DFT results

According to MACE-MPA-0+D3(BJ) (machine-learned potential), NbTaS5 (P1) has a V/N of 21.6 Å^3/atom. At the r2SCAN level, Sc2O3 (R-3) shows a V/N of 12.3 Å^3/atom. As measured, Sc2O3 (Ia-3) has a volume of 11.89 Å³/atom (296 K, diffraction). At the LDA level, Cd3ZnO4 (P-43m) (-1% biaxial strain in the (111) plane) shows a V/N of 14.4 Å^3/atom. At the Stillinger-Weber (force field) level, Zn2SSe (P3m1) shows a V/N of 21.4 Å^3/atom.